First-principles data

LaScO3 (space group C2/m); DFT-r2SCAN (remark: doubtful); hole conductivity effective mass (directional harmonic mean) 2.727 m_0
TaCrN2 (space group P-6); DFT-PBEsol; theoretical density 10.75 g cm⁻³; mean NN distance 1.982 Å; lattice constant a 4.993 Å; lattice parameter c 5.603 Å; average distance d$_{avg}$ from Cr to the 3 nearest atoms 1.992 Å
tetragonal Cr$_2$Nb$_2$CN (space group P4mm), Mn incorporated on the Cr sublattice (next to 1 N), sublattice concentration 1/8; DFT (LDA) (remark: doubtful); average DOS within approximately ±0.4 eV of the Fermi level 0.495 states/eV per atom
InP, (110)-oriented surface, slab thickness = 4.2 Å; PBEsol+D3 (remark: doubtful: it includes the strain energy of another functional's geometry); γ$_{surf}$ 0.7 J m⁻² [measured: surface energy 0.86 J/m² ((110) face, fracture surface energy)]
orthorhombic Hf$_2$MgO$_5$ (space group Cmcm); DFT-PBE; V/N 13 Å³ per atom
tetragonal CuBiSeO (space group P4/nmm), Cl incorporated on the Se sublattice, sublattice concentration 1/8; DFT-PBE; average bond length at the dopant site (4 nearest neighbors) 3.213 Å; atomic volume change ΔΩ/Ω$_0$ 3.646 %
alpha-GeS; DFT-PBEsol; computed direct gap E$_g$,dir 1.070 eV [measured: smallest direct gap 1.6 eV (single crystal, room-temperature absorption)]
trigonal NbMoAs$_2$ (space group P$\bar{3}$m1), (10$\bar{1}$0)-oriented surface, slab thickness = 5.8 Å; r²SCAN+SOC; average DOS within approximately ±0.2 eV of the Fermi level 0.827 states/eV per atom